{"formula": "monoclinic Al₃GaIn₂N₆", "sg": "Pm, no. 6", "case": "Si-for-N substitution (site 2 of 6), x_Si = 16.7%", "xc": "revPBE0", "remark": "doubtful", "net magnetic moment of the simulation cell (spin only) [μ_B]": 0.500, "maximum local spin moment [μ_B]": 0.206}
{"formula": "cubic Pd₇Mn", "sg": "Fm3̄m, no. 225", "case": "neutral Mn vacancy, 32 atoms per supercell", "xc": "HSE06", "remark": "not the ground state", "D(E) averaged from about 0.4 eV below to about 0.4 eV above EF [states/eV per atom]": 0.536, "spin polarization near the Fermi level [%]": -68.81, "maximum local spin moment [μ_B]": 4.475}
{"formula": "trigonal AlLiFr₂F₆", "sg": "P3̄m1, no. 164", "case": "neutral Ar interstitial defect, 30 atoms per supercell", "xc": "HSE06", "calculated largest energy gap near the Fermi level [eV]": 8.318, "calculated gap between the highest occupied and lowest unoccupied levels [eV]": 8.318}
{"formula": "trigonal AlCu₉NiRu", "sg": "P3m1, no. 156", "case": "neutral Cu vacancy (next to 8 Cu), 36-site supercell, all Δμ = 0 relative to the elemental phases", "xc": "MACE-MPA-0 (machine-learned potential)", "defect formation energy [eV]": 0.93}
{"formula": "orthorhombic Ga₄AgIr₃Sr₂", "sg": "C222, no. 21", "case": "Hg-for-Ga substitution (site 3 of 3), site fraction 1/12", "xc": "r2SCAN", "D(E) averaged from about 0.4 eV below to about 0.4 eV above EF [states/eV per atom]": 0.433}
{"formula": "trigonal LaLi₂NaP₂", "sg": "P3̄m1, no. 164", "xc": "HISS", "volume per atom [Å³/atom]": 19.0}
{"formula": "rhombohedral ZnRh₄Hf₂Sc (101̄0)", "sg": "R3̄m, no. 166", "case": "t_film = 5.2 Å", "xc": "PBEsol", "E_surf [J/m²]": 2.10}
{"formula": "orthorhombic ordered CdSe₀.₅Te₀.₅", "sg": "Pmm2, no. 25", "case": "neutral Cd vacancy (site 1 of 6), 24 atoms per supercell", "xc": "r2SCAN", "calculated largest energy gap near the Fermi level [eV]": 1.091, "calculated gap between the highest occupied and lowest unoccupied levels [eV]": 0.000}
{"formula": "monazite-type BiPO4", "sg": "P21/c", "xc": "LC-ωPBE", "calculated largest energy gap near the Fermi level [eV]": 10.80, "calculated gap between the highest occupied and lowest unoccupied levels [eV]": 10.80, "experimental value": "band gap 3.87 eV (powder, diffuse reflectance)"}
{"formula": "In2Ga2Se3Te", "sg": "Cm", "case": "neutral Se-on-Te antisite, 48-atom cell, from the pure elements", "xc": "r2SCAN+D3(BJ)", "defect formation energy [eV]": -0.51}
{"formula": "tetragonal ordered Hg₀.₂Zn₀.₈Te (100)", "sg": "I4̄m2, no. 119", "case": "t_film = 8.7 Å", "xc": "PBEsol", "E_surf [J/m²]": 0.28}
{"formula": "Pd5HgSe", "sg": "P4/mmm", "case": "Cl substituting for Se, 1 in 4", "xc": "r2SCAN+SOC", "D(E) averaged from about 0.4 eV below to about 0.4 eV above EF [states/eV per atom]": 0.431}
{"formula": "hexagonal LuCsTe₂ (112̄0)", "sg": "P6₃/mmc, no. 194", "case": "t_film = 11.0 Å", "xc": "HSE06", "calculated bandgap [eV]": 2.20}
{"formula": "tetragonal Al₂RhFe (110)", "sg": "P4/mmm, no. 123", "case": "t_film = 8.2 Å", "xc": "BEEF-vdW", "net magnetic moment μ [μB per atom]": 0.49}
{"formula": "orthorhombic ordered Mg₀.₅Hg₀.₅Te (100)", "sg": "Pmn2₁, no. 31", "case": "t_film = 6.9 Å", "xc": "HISS+SOC", "VBM depth below vacuum [eV]": 5.82}
{"formula": "In2GaBAs4", "sg": "Pm", "case": "Te substituting for As (site 7 of 8), 1 in 16", "xc": "r2SCAN", "remark": "doubtful", "substitution energy [eV]": 0.59}
{"formula": "TaCoTe2", "sg": "P21/c", "xc": "r2SCAN+D3(BJ)", "D(E) averaged from about 0.4 eV below to about 0.4 eV above EF [states/eV per atom]": 0.636}
{"formula": "tetragonal Cu₂AuPt₉", "sg": "P4/mmm, no. 123", "xc": "mBEEF", "D(E) averaged from about 0.4 eV below to about 0.4 eV above EF [states/eV per atom]": 0.848}
{"formula": "hexagonal AgHf₆Sb₂ (101̄0)", "sg": "P6̄2m, no. 189", "case": "t_film = 13.3 Å", "xc": "HSE12s", "D(E) averaged from about 0.2 eV below to about 0.2 eV above EF [states/eV per atom]": 0.680}
{"formula": "monoclinic SnHfO₄ (001)", "sg": "P2/c, no. 13", "case": "t_film = 10.5 Å", "xc": "r2SCAN", "VBM depth below vacuum [eV]": 7.03}
{"formula": "cubic PdPtZrMg", "sg": "F4̄3m, no. 216", "xc": "LDA", "calculated bandgap [eV]": 0.00}
{"formula": "rhombohedral InKH (112̄0)", "sg": "R3̄m, no. 166", "case": "t_film = 7.6 Å", "xc": "PBEsol", "work function φ [eV]": 2.67}
{"formula": "triclinic ordered Hf₀.₅Ti₀.₅S₂", "sg": "P1̄, no. 2", "xc": "rVV10", "volume per atom [Å³/atom]": 21.2}
{"formula": "monoclinic MoEuO₄Cl", "sg": "C2/m, no. 12", "case": "neutral O vacancy (site 3 of 3), 28-site supercell, all Δμ = 0 relative to the elemental phases", "xc": "PBEsol", "defect formation energy [eV]": 1.59}
{"formula": "orthorhombic AgAuSr (110)", "sg": "Pnma, no. 62", "case": "t_film = 7.9 Å", "xc": "HISS", "D(E) averaged from about 0.2 eV below to about 0.2 eV above EF [states/eV per atom]": 0.378}
{"formula": "cubic Ba₂As (110)", "sg": "Fm3̄m, no. 225", "case": "t_film = 10.9 Å", "xc": "PBEsol", "D(E) averaged from about 0.2 eV below to about 0.2 eV above EF [states/eV per atom]": 0.788}
{"formula": "monoclinic Nb₂TiSnS₈", "sg": "C2, no. 5", "case": "two-dimensional structure, 1-layer slab", "xc": "r2SCAN+D3(BJ)", "separation of the outermost nuclei along the surface normal [angstrom]": 2.901, "length of lattice vector a [angstrom]": 6.096, "lattice constant b [angstrom]": 7.129}
{"formula": "MoWNb", "case": "(110) thin film, thickness ≈ 8 Å, indexed as {10-10} in the underlying hexagonal cell", "xc": "HSE06", "D(E) averaged from about 0.2 eV below to about 0.2 eV above EF [states/eV per atom]": 0.617}
{"formula": "rhombohedral Tl₂YNaCl₆ (112̄0)", "sg": "R3̄, no. 148", "case": "t_film = 11.3 Å", "xc": "PBEsol", "VBM depth below vacuum [eV]": 6.76}
{"formula": "HfCu2In", "case": "(110) film, about 9 Å thick, with Co for the outermost Cu", "xc": "PBEsol", "D(E) averaged from about 0.2 eV below to about 0.2 eV above EF [states/eV per atom]": 0.729, "spin polarization near the Fermi level [%]": -5.81}
{"formula": "tetragonal Pt₂HfScSr (100)", "sg": "I4̄m2, no. 119", "case": "t_film = 9.1 Å", "xc": "mBEEF", "work function φ [eV]": 3.45}
{"formula": "tetragonal Ga₂Ti₆C", "sg": "P4/mmm, no. 123", "case": "W-for-Ti substitution (12-fold site), site fraction 1/24", "xc": "PBEsol+DMFT", "maximum long-time d-shell magnetic moment in the paramagnetic phase [μ_B]": 0.324, "largest instantaneous d-shell magnetic moment [μ_B]": 1.675}